Formula & Symmetry & Case & Theory & Remark & E$_{vac}$ − E$_F$ [eV] & experiment \\
\hline
(100) tetragonal MoNb$_4$Ta$_4$ surface & I4/mmm, #139 & 9.8 Å film & HSE12 & - & 3.53 & - \\
Ta2WN3 & P-6m2 & (11-20) surface, 4.4 Å film & HSE06 & - & 4.08 & - \\
(100) tetragonal AuPdLaGe$_2$ surface & P4/nmm, #129 & 8.8 Å film & vdW-DF-cx & - & 3.94 & - \\
(11$\bar{2}$0) hexagonal GaInPd$_2$ surface & P6$_3$/mmc, #194 & 8.3 Å film & r2SCAN+SOC & - & 4.50 & - \\
(001) tetragonal VTiGe surface & I4/mmm, #139 & 20.8 Å film & r²SCAN & - & 3.45 & - \\
trigonal TaVCSe$_2$ & P3m1, #156 & nanosheet, 2 layers & MS-PBEl & doubtful & 4.70 & - \\
IrSi & P21/c & (010) surface, 15.9 Å film & PBEsol & - & 4.79 & IrSi (Pnma): work function = 5.08 eV (photoemission in UHV) \\
(100) monoclinic CoIr$_2$ surface & C2/m, #12 & 14.0 Å film & PBEsol & - & 5.26 & - \\
ZrFe4Si2 & P42/mnm & (001) surface, 3.7 Å film & r²SCAN & - & 4.69 & - \\
NbW2Mo2S10 & - & neutral S vacancy (next to 2 Mo and 1 W) in a sheet, 30-atom cell & HSE12s & doubtful: this k-mesh is coarse for a metal & 6.03 & - \\
AlBiSe & - & Pb substituting for Bi in a sheet, 1 in 12 & WC & - & 3.90 & - \\
(110) tetragonal NbTi$_2$Sb surface & P4/mmm, #123 & 9.7 Å film & r2SCAN+SOC & - & 4.27 & - \\
SrMg2PtGa & I4mm & (100) surface, 4.4 Å film & MVS & - & 2.67 & - \\
(11$\bar{2}$0) rhombohedral AlZn$_2$Ba surface & R3m, #160 & 8.7 Å film & PBEsol & - & 2.97 & - \\
(010) monoclinic IrTi$_2$Si$_2$ surface & C2/m, #12 & 5.8 Å film & r2SCAN+SOC & - & 4.50 & - \\
(001) monoclinic AlInPSb surface & P2$_1$/m, #11 & 9.7 Å film & TASK & - & 4.21 & - \\